Er3Os4Ge13 (Pm-3n) by r2SCAN meta-GGA => mean Bader effective charge Q_B of Er 1.70 e, mean Bader effective charge Q_B of Os -1.02 e, mean Bader effective charge Q_B of Ge -0.08 e
PrFe(CN)6·4H2O (Cmcm) by r2SCAN+rVV10 shifted to the HSE06 gap => zero-frequency electronic refractive index 1.64, high-frequency dielectric constant ε_∞ 2.68, index of refraction n for 589 nm light 1.66, static electronic birefringence 0.023, double refraction for 589 nm light 0.027, ν_d 33
LaNi3Zn2 (P6/mmm) by r2SCAN meta-GGA => absorptive part of the interband relative permittivity at 3 eV 14, absorptive part of the interband relative permittivity at 5 eV 6.6
Ba2Ni(OH)6 (P21/c) by r2SCAN+U => electron density-of-states effective mass 7.4 m_0, effective density of states in the conduction band at 300 K 5e+20 cm^-3, E(next same-spin CB) − E(lowest CB) 0.19 eV, effective mass (holes) 15 m_0, DOS effective mass m*_DOS (holes) 12 m_0, N_v at 300 K 1.1e+21 cm^-3
HoNi4P2 (P42/mnm) by r2SCAN meta-GGA => Ho 5d partial density of states at the Fermi level per eV per Ho atom 0.51, Ni 3d partial density of states at the Fermi level per eV per Ni atom 0.84, P 3p partial density of states at the Fermi level per eV per P atom 0.38
CuPbPr (P63/mmc) by r2SCAN meta-GGA => electron occupation of the 5d subshell per praseodymium atom 2.1, occupied Pr 5d band center relative to the Fermi level -2.11 eV, electron occupation of the 3d subshell per copper atom 9.8, occupied Cu 3d band center relative to the Fermi level -3.01 eV, electron occupation of the 6s subshell per lead atom 1.5, occupied Pb 6s band center relative to the Fermi level -9.13 eV
CsCuCo2Cl6 (C2/c) by r2SCAN+U+rVV10 => electric field gradient V_zz at Cs 0.53 ×10²¹ V/m², η of the EFG at Cs 0.30, Cs NQCC (absolute value) 0.044 MHz, highest nuclear quadrupole resonance frequency of cesium 0.009 MHz, electric field gradient V_zz at Cu 3.58 ×10²¹ V/m², η of the EFG at Cu 0.05
Br4F2K2W (C2/m) by r2SCAN+U+rVV10 => total magnetic moment per atom 0.0 Bohr magnetons per atom
C15H13FN2O3 (P-1) by r2SCAN+rVV10 => calculated smallest direct band-gap energy E_g,dir 3.20 eV
Mg5PtAu6 (Immm) by r2SCAN meta-GGA => reflectance at a wavelength of 450 nm 71 %, reflectance at a wavelength of 550 nm 72 %, reflectance at a wavelength of 633 nm 73 %, reflectance at a wavelength of 650 nm 74 %
Sr2Ag3Ge (Pmm2) by r2SCAN meta-GGA => electron occupation of the 4d subshell per silver atom 9.9, occupied Ag 4d band center relative to the Fermi level -4.95 eV, electron occupation of the 4s subshell per germanium atom 1.7, occupied Ge 4s band center relative to the Fermi level -8.30 eV, electron occupation of the 4p subshell per germanium atom 3.7, occupied Ge 4p band center relative to the Fermi level -1.94 eV
H7K3Ru (Fmm2) by r2SCAN shifted to the HSE06 gap => photon energy at which the direct absorption coefficient reaches 1 μm⁻¹ 5.41 eV, calculated excess of the optical onset over the energy gap 1.30 eV, photon energy at which the direct absorption coefficient reaches 10 μm⁻¹ 5.72 eV, direct optical absorption coefficient α at λ = 589 nm 0.00 per μm, theoretical maximum power conversion efficiency of a 0.5 μm thick solar cell from direct absorption 0.0 %
Si2Ta (I4/mmm) by r2SCAN meta-GGA => DOS at E_F 0.26 per eV per atom
C8H4F4N2O4 (C2/c) by r2SCAN+rVV10 => atomic volume 10 A^3/atom; vs expt.: volume = 10.95 Å³/atom (299 K, diffraction)
As2HfNbSi2 (P4mm) by r2SCAN meta-GGA => Nb NQCC (absolute value) 31.5 MHz, highest nuclear quadrupole resonance frequency of niobium 5.25 MHz, electric field gradient V_zz at Si -4.80 ×10²¹ V/m², η of the EFG at Si 0.03
C5H11KO8S (P21) by HSE06 hybrid DFT => calculated smallest direct band-gap energy E_g,dir 7.15 eV, calculated electronic band gap E_g with SOC included 7.15 eV